VPt3 (space group Pm-3m); r²SCAN; volume 14.8 Å³ per atom; vs lab value: volume 14.59 Å³/atom (diffraction)
hexagonal NiHf5Sb3 (space group P63/mcm, hexagonal); r²SCAN; volume 20.0 Å³ per atom
tetragonal Sn15Pr4Sr (space group P4/mmm, tetragonal); r²SCAN; volume 27.5 Å³ per atom
triclinic RuCd8Hg7Se8S8 (space group P1, triclinic); r²SCAN+rVV10; volume 26.3 Å³ per atom